Calculated properties

Sn2CdZnMg2O8 [Imm2] by HSE06 hybrid DFT → computed smallest direct gap 3.486 eV
SnVZr [P4/nmm], lattice fixed to that of ZrTiSn by PBEsol+DMFT → largest lasting moment of a d shell in the paramagnet 0.542 μB, largest instantaneous moment of a d shell 2.064 μB, mass enhancement of the quasiparticles 1.442
PtCr2 [Fd-3m] by DFT-LDA → density of states within about 0.2 eV of the Fermi level 1.073 states/eV per atom, shear modulus (Hill average) 92.55 GPa, Young's modulus (Hill average) 252.0 GPa, elastic constant C11 451.1 GPa, elastic constant C12 229.9 GPa, elastic constant C44 82.15 GPa
CdCa2P2 [P3m1] by HSE06 hybrid DFT → computed band gap 1.4 eV; vs lab value: CdCa2P2 (Cmc21): optical gap 1.98 eV (at an unstated temperature, by optical measurements)
2H-NbS2 [P63/mmc], +6.75% shear strain between [1-100] and [0001] by r2SCAN+D3(BJ) (remark: without LO-TO splitting) → top optical phonon 409 cm-1; vs lab value: unstrained NbS2 (3-layer polytype, R3m): highest zone-centre phonon 450 cm⁻¹ (Raman spectroscopy)
PtCaSiGe2 [I4mm] by PET-OMat-S (machine-learned potential) → elastic constant C44 33.00 GPa, Poisson's ratio (Hill average) 0.360, longitudinal speed of sound in a polycrystal 4.258 km/s, transverse speed of sound in a polycrystal 1.993 km/s, elastic Debye temperature 248.2 K
RbNaTa2O6 [Fm-3m] by MACE-MPA-0+D3(BJ) (machine-learned potential) (remark: without LO-TO splitting) → top optical phonon 913 cm-1
LiAlTe2 [P-3m1] by r2SCAN+D3(BJ) → mean electron mass 0.28 m_e
InGa2N2As [P3m1] by OFR2 → volume 16 Å³/atom
RhIrCa2N2 [Pmmm] by HSE06 hybrid DFT → volume 16 Å³/atom
Ag4Cu4Ge [I4/mmm] by DFT (PBEsol) → energy of formation 0.1 eV/atom
BaSi2 [P-3m1], lattice fixed to that of CaSi2 by DFT-LDA → density of states within about 0.2 eV of the Fermi level 0.342 states/eV per atom, mean Fermi velocity 5.823 10⁵ m/s
GaInW2O8 [Imm2], external pressure of 4.5 GPa by DFT (PBEsol) (remark: without LO-TO splitting) → top optical phonon 785 cm-1
AuK2Cs3Sb2 [R-3m], (0001) plane strained biaxially by +1.2% by r2SCAN meta-GGA → static permittivity 12
Al3Ga2P5 [Cm] by DFT (PBEsol) → static permittivity 11
ScMg4Sr [F-43m] by HSE06 hybrid DFT → bulk modulus 36 GPa